Simulation summary

NaGaS$_2$ [P-6m2, No. 187] by r2SCAN+rVV10 => electronic density of states near the Fermi level (within about 0.2 eV) 0.607 states/eV per atom
ordered Sn$_{0.125}$Si$_{0.875}$ [P3m1, No. 156], +2% biaxial strain in the (0001) plane by rev-vdW-DF2 => electronic density of states near the Fermi level (within about 0.2 eV) 0.070 states/eV per atom
In2B3N3As2 [R3m] by DFT-r2SCAN (remark: doubtful) => electronic density of states near the Fermi level (within about 0.2 eV) 0.137 states/eV per atom
antiperovskite Mn$_3$GaC by DFT-PBEsol => electronic density of states near the Fermi level (within about 0.2 eV) 0.728 states/eV per atom, spin polarization ratio near the Fermi energy -38.28 %, maximum local spin moment 1.336 μB, polarization-averaged intraband plasma energy 3.495 eV, ρ × λ (directional average) 11.56 10⁻¹⁶ Ω m²; vs experimental value: ordered moment = 1.8 μB (for Mn, in the antiferromagnetic state, by neutron diffraction)
SnReSe$_4$ [P-3m1, No. 164] by DFT-PBE => electronic density of states near the Fermi level (within about 0.2 eV) 0.445 states/eV per atom, spin polarization ratio near the Fermi energy 57.64 %, maximum local spin moment 0.837 μB
B$_2$NP [P-3m1, No. 164] by r2SCAN+rVV10 => electronic density of states near the Fermi level (within about 0.2 eV) 0.090 states/eV per atom
ordered RbCuCl$_{1.5}$Br$_{1.5}$ [Cm, No. 8] by DFT-PBE => electronic density of states near the Fermi level (within about 0.2 eV) 0.673 states/eV per atom
NbMoS$_3$Se [P3m1, No. 156] by PBE+D3(BJ) => electronic density of states near the Fermi level (within about 0.2 eV) 0.454 states/eV per atom
CuO [P42/mmc] by rSCAN => electronic density of states near the Fermi level (within about 0.2 eV) 0.528 states/eV per atom, average v$_F$ 3.111 10⁵ m/s
Zr$_3$O [R-3c, No. 167], +1.5% uniaxial strain along [0001], other dimensions held by AM05 (remark: doubtful) => electronic density of states near the Fermi level (within about 0.2 eV) 0.441 states/eV per atom
RuPt [P-6m2] by DFT-PBEsol => electronic density of states near the Fermi level (within about 0.2 eV) 1.360 states/eV per atom, average v$_F$ 3.642 10⁵ m/s
TaVW$_2$ [Pmmm, No. 47] by vdW-DF => electronic density of states near the Fermi level (within about 0.2 eV) 0.969 states/eV per atom, average v$_F$ 4.714 10⁵ m/s
NbTi3C2Si2 [Pmm2], +1% biaxial strain in the (010) plane by DFT (LDA) => electronic density of states near the Fermi level (within about 0.2 eV) 0.692 states/eV per atom
D022 TiAl$_3$ [I4/mmm, No. 139] by DFT-PBEsol => electronic density of states near the Fermi level (within about 0.2 eV) 0.437 states/eV per atom, average v$_F$ 4.590 10⁵ m/s
FeCdIn$_8$ [C222, No. 21] by LAK => electronic density of states near the Fermi level (within about 0.2 eV) 0.428 states/eV per atom, spin polarization ratio near the Fermi energy -19.06 %, maximum local spin moment 2.538 μB
orthorhombic PtSi [Pnma, No. 62], +2% biaxial strain in the (001) plane, other dimensions held by DFT-PBEsol => electronic density of states near the Fermi level (within about 0.2 eV) 0.249 states/eV per atom
BiAlPAs [P3m1, No. 156], on the lattice of InAlPAs by PBE+D3(BJ) => electronic density of states near the Fermi level (within about 0.2 eV) 0.284 states/eV per atom, average v$_F$ 5.603 10⁵ m/s
ScTaIn2As2 [F222], +2.25% biaxial strain in the (001) plane by DFT-r2SCAN => electronic density of states near the Fermi level (within about 0.2 eV) 0.455 states/eV per atom
LuGaN$_2$ [P4/mmm, No. 123] by DFT-PBEsol (remark: doubtful) => electronic density of states near the Fermi level (within about 0.2 eV) 0.081 states/eV per atom
Ag$_3$Cu$_3$Al$_2$ [R-3m, No. 166] by DFT-PBEsol (remark: doubtful: the k-mesh, or the interpolation on it, may be too coarse) => electronic density of states near the Fermi level (within about 0.2 eV) 0.281 states/eV per atom
Hf$_4$C$_3$N [R-3m, No. 166] by DFT-r2SCAN => electronic density of states near the Fermi level (within about 0.2 eV) 0.141 states/eV per atom
Nb$_2$CoNiSi$_2$ [R-3m, No. 166], on the lattice of W2CoNiSi2 by DFT-PBEsol => electronic density of states near the Fermi level (within about 0.2 eV) 0.905 states/eV per atom
SrHgF$_3$ [R3c, No. 161] by DFT-r2SCAN => electronic density of states near the Fermi level (within about 0.2 eV) 0.394 states/eV per atom
La [Im-3m, No. 229] by rSCAN => electronic density of states near the Fermi level (within about 0.2 eV) 2.608 states/eV per atom, average v$_F$ 3.133 10⁵ m/s